DFT results

Q: What does HSE06 give for Zr2Ir3In2 (R-3m)?
A: The ΔH<sub>f</sub> is -0.80 eV atom⁻¹.

Task: estimate the r2SCAN result for a 2D sheet of ZrSnSe<sub>4</sub> (P2/c) (number of layers: 1) (remark: doubtful: it includes the strain energy of another functional's geometry).
Answer: ΔH<sub>f</sub> -0.94 eV atom⁻¹

Q: What does PBEsol+D3 give for α-magnesium dichloride?
A: The ΔH<sub>f</sub> is -2.01 eV atom⁻¹.
As measured, it has a formation enthalpy of -641.7 kJ/mol (298 K, reviewed thermochemical data).

Task: estimate the PBEsol+D3(BJ) result for ordered GaTe<sub>0.5</sub>Se<sub>0.5</sub> (P3m1).
Answer: ΔH<sub>f</sub> -0.37 eV atom⁻¹

Task: estimate the MACE-MPA-0 (machine-learned potential) result for Cu<sub>2</sub>RhTi<sub>2</sub>Al (I4/mmm).
Answer: ΔH<sub>f</sub> -0.44 eV atom⁻¹

Task: estimate the PBEsol result for titanium orthosilicate (TiSiO<sub>4</sub>) (P-42<sub>1</sub>m).
Answer: ΔH<sub>f</sub> -2.88 eV atom⁻¹

Task: estimate the PBEsol result for Pb<sub>6</sub>Se<sub>3</sub>STe<sub>2</sub> (C2).
Answer: ΔH<sub>f</sub> -0.46 eV atom⁻¹

Q: What does MS-B86bl give for Zr<sub>6</sub>Sc<sub>2</sub>Si (Immm) (remark: doubtful: it includes the strain energy of another functional's geometry)?
A: The ΔH<sub>f</sub> is -0.13 eV atom⁻¹.

Q: What does WC give for Ba2SrWO6 (C2/m) (remark: doubtful: it includes the strain energy of another functional's geometry)?
A: The ΔH<sub>f</sub> is -2.94 eV atom⁻¹.

Task: estimate the r²SCAN+D3(BJ)+SOC result for YSc<sub>2</sub>N (R-3m) (remark: doubtful: it includes the strain energy of another functional's geometry).
Answer: ΔH<sub>f</sub> -1.01 eV atom⁻¹

Q: What does MACE-MPA-0 (machine-learned potential) give for LaAu<sub>2</sub>In (P6<sub>3</sub>/mmc)?
A: The ΔH<sub>f</sub> is -0.72 eV atom⁻¹.

Task: estimate the LDA result for MgAg2GeO4 (I-4).
Answer: ΔH<sub>f</sub> -1.54 eV atom⁻¹

Task: estimate the LDA result for TiMoC<sub>2</sub> (R-3m) (remark: doubtful: it includes the strain energy of another functional's geometry).
Answer: ΔH<sub>f</sub> -0.52 eV atom⁻¹

Task: estimate the r²SCAN+rVV10 result for NbNiSi (P4/nmm).
Answer: ΔH<sub>f</sub> -0.74 eV atom⁻¹

Q: What does BEEF-vdW give for Fe4Cu2Al3Ga3 (I4/mmm) (remark: doubtful: it includes the strain energy of another functional's geometry)?
A: The ΔH<sub>f</sub> is -0.15 eV atom⁻¹.

Q: What does r2SCAN give for TaMoCo5Pt (Amm2) (remark: doubtful: it includes the strain energy of another functional's geometry)?
A: The ΔH<sub>f</sub> is -0.08 eV atom⁻¹.